First-principles data

compound, space group, functional, "maximum percentage of non-O, non-H atoms lost to dissolution or gas evolution at pH 0 from 1.23 to 1.8 V [%]", Pilling–Bedworth ratio for the O-containing solids formed at the material's least stable point from 1.23 to 1.8 V at pH 0, maximum aqueous decomposition free energy ΔG_pbx between 1.23 and 1.8 V at pH 0 [eV/atom]
gadolinium manganite (GdMnO3), "Pnma, no. 62", "a Pourbaix diagram (r²SCAN+U, with tabulated energies of ions and oxides)", 100, 0.0, 0.61
BiMnTaO6, P-31c, "a Pourbaix diagram (r²SCAN+U, with tabulated energies of ions and oxides)", 33, 0.7, 0.11
MnSnO4, P-421m, "a Pourbaix diagram (r²SCAN+U, with tabulated energies of ions and oxides)", 50, 0.6, 0.16
monoclinic nickel tungstate, -, "a Pourbaix diagram (r²SCAN+U, with tabulated energies of ions and oxides)", 50, 0.8, 0.12
manganese tin oxide MnSn2O6, "P-421m, no. 113", "a Pourbaix diagram (r²SCAN+U, with tabulated energies of ions and oxides)", 33, 0.7, 0.12
betaII-lithium manganese silicate, -, "a Pourbaix diagram (r²SCAN+U, with tabulated energies of ions and oxides)", 100, 0.0, 0.59
CoTaO4, P2/c, "a Pourbaix diagram (r²SCAN+U, with tabulated energies of ions and oxides)", 50, 0.7, 0.16
manganese tantalum oxide MnTaO4, "P2/c, no. 13", "a Pourbaix diagram (r²SCAN+U, with tabulated energies of ions and oxides)", 50, 0.6, 0.24